Computed values

Compound, Space group, Case, Method, Average volume per atom [A^3/atom], measured
MgCu2-type ZrFe2, -, -0.5% (001) biaxial strain, GGA-PBEsol, 13.7, unstrained ZrFe2 (Fd-3m): volume = 14.83 Å³/atom (diffraction)
TiAl2, I4_1/amd, under 15 GPa, MACE-MPA-0 (machine-learned potential), 14.4, TiAl2 (Cmmm) at ambient pressure: volume = 16.09 Å³/atom (diffraction)
CuO, R3m, +1.6% biaxial strain in the (0001) plane, SevenNet-0 (machine-learned potential), 11.7, unstrained CuO (C2/c): volume = 10.11 Å³/atom (diffraction)
Sc4AsTeSeS, P2/m, -, r2SCAN meta-GGA, 20.9, -
BaSrCa4P2Sb2, I4mm, -, MS2, 36.4, -
Mn3CuAl4, Pmmm, +2.4% (001) biaxial strain, GGA-PBEsol, 12.9, -
delta-tripotassium hexafluoroaluminate, -, +2% (001) biaxial strain, r2SCAN meta-GGA, 16.1, -
KLiNb2O6, Amm2, -, SevenNet-l3i5 (machine-learned potential), 13.3, -